Q: What does GGA-PBEsol give for intermetallic ReRh2 in Cmcm, no. 63 (at a pressure of 2.5 GPa)?
A: The volume is 14 Å³ per atom.

Task: estimate the GGA-PBEsol result for HgTe in F-43m (+1.2% biaxial strain in the (001) plane).
Answer: calculated band gap 0.0 eV
In experiments on unstrained HgTe (F-43m), the band gap is 0 eV (a semimetal, at an unstated temperature).

Q: What does revTPSS give for intermetallic Ca2YZn3 in P4/mmm, no. 123?
A: The calculated band gap is 0.0 eV.

Task: estimate the HISS result for niobium tungsten boride (Nb2WB6) in R-3m, no. 166.
Answer: volume 9 Å³ per atom